When Si3N4 (amorphous) is measured, the electron mass is 0.5 m_e (film, approximate value). γ-Si₃N₄ (Fd3̄m, no. 227) (+0.75% (001) biaxial strain) was studied in r2SCAN, where its effective mass of electrons equals 0.38 mₑ.
When CoCl2 (R-3m) is measured, the optical gap is 3.35 eV (single crystal, charge-transfer absorption edge). CdCl2-type CoCl2 (R-3m) was studied in revPBE+U, where its calculated band gap equals 3.43 eV.
Within PBE, Nb₂CN (P3m1, no. 156) (under uniaxial strain of -1% in the [11̄00] direction) is found to have a volume of 13.7 Å3/atom.
Experiment gives unstrained LiCuIn2Se4 (alloy, I-42d) a band gap of 1.5 eV. the lithium copper indium selenide LiCuIn₂Se₄ (I4̄, no. 82) (-1.5% (001) biaxial strain) was studied in MS2, where its calculated E_g (direct) equals 0.726 eV.